1. Pd2Zn3 [R-3m]: HISS volume 14.3 Å³/atom
2. ZrNbWPd [Immm, no. 71], uniaxial strain ∥ [010]: -2%: HSEsol volume 16.7 Å³/atom
3. Al₄GeSnO₁₀ [Amm2, no. 38]: rigid-ion Morse (force field) volume 10.3 Å³/atom
4. Ag₂In₃ [P3̄m1, no. 164]: PBEsol volume 22.3 Å³/atom
5. In₄P₃Te [Pm3̄m, no. 221]: r2SCAN volume 23.1 Å³/atom
6. BaCaIr₂Ge₆ [Amm2, no. 38], P = 12 GPa: PBEsol volume 18.1 Å³/atom
7. In₅Ga₂Sb₃As₄ [R3m, no. 160], uniaxial strain ∥ [0001]: -1.2%: r2SCAN volume 29.4 Å³/atom
8. AgCr₄NiTe₈ [F4̄3m, no. 216]: PET-OMat-S (machine-learned potential) volume 25.7 Å³/atom
9. CaGe₃S₄ [Pm, no. 6], (010) biaxial strain, ε = +1.2%: rVV10 volume 22.8 Å³/atom
10. LaAgAlIn [F4̄3m, no. 216]: r2SCAN volume 23.3 Å³/atom
11. Sb4Se3 [R-3m]: r2SCAN+D3(BJ) volume 28.3 Å³/atom
12. KGeH₃ [P2₁/m, no. 11]: r2SCAN volume 16.8 Å³/atom
13. CaAl2Te4 [P4/nbm], +1% biaxial strain in the (001) plane: SevenNet-l3i5 (machine-learned potential) volume 32.8 Å³/atom
14. MgMoO4 [I41/a]: vdW-DF3-opt2 volume 10.9 Å³/atom [lab value: MgMoO4 (C2/m): volume = 13.23 Å³/atom (293 K, diffraction)]
15. Mn₂GeS₄ [I4̄2m, no. 121]: r2SCAN (remark: doubtful: it relaxed to a cell whose proportions differ from the given one's by over 8%) volume 22.9 Å³/atom [lab value: Mn2GeS4 (Pnma): volume = 20.55 Å³/atom (diffraction)]
16. Cr4Pd [Fmmm]: MACE-MPA-0 (machine-learned potential) volume 12.7 Å³/atom
17. Na₂Rh [Fm3̄m, no. 225], P = 3 GPa: r2SCAN volume 22.0 Å³/atom
18. Ga2AlN2As [P3m1]: PBEsol volume 14.3 Å³/atom
19. stannite Cu₂HgSnTe₄: r2SCAN volume 30.3 Å³/atom
20. NiZnAs [F-43m]: OFR2 volume 14.7 Å³/atom
21. LaCuZn₂Ge [Fmm2, no. 42]: PBEsol volume 18.2 Å³/atom
22. Li₃PTeSe₃ [Cm, no. 8], (100) biaxial strain, ε = +1.5%: PBEsol volume 24.2 Å³/atom
23. 2H delafossite CuAlO₂, uniaxial strain ∥ [11̄00]: -1.5%: PET-OMAD-S (machine-learned potential) volume 9.8 Å³/atom [lab value: unstrained CuAlO2 (P63/mmc): volume = 9.99 Å³/atom (diffraction)]
24. PbSi₄C [Imm2, no. 44], uniaxial strain ∥ [010]: -1.2%: mBEEF volume 18.9 Å³/atom
25. Sc₃BiSe₄Cl₄ [Cm, no. 8]: HSE06+D3(BJ) volume 25.1 Å³/atom
26. HfAs [R3m, no. 160]: LAK volume 20.2 Å³/atom
27. NaTe [Pbam, no. 55]: r2SCAN volume 28.9 Å³/atom
28. ZnGePAs [R3m, no. 160]: PBEsol volume 21.1 Å³/atom
29. In₂Al₂PSb₃ [P3m1, no. 156]: rMS-RPBEl volume 30.4 Å³/atom
30. Mg₂HfS₃O [Cm, no. 8]: HSE12s volume 21.1 Å³/atom
31. Ca₆ZrSe₈ [Fm3̄m, no. 225], P = 1 GPa: PBEsol volume 25.8 Å³/atom
32. BaCaMo₄O₈ [Amm2, no. 38], uniaxial strain ∥ [001]: +1.2%: PET-OMat-S (machine-learned potential) (remark: doubtful: it relaxed to a cell whose proportions differ from the given one's by over 8%) volume 13.6 Å³/atom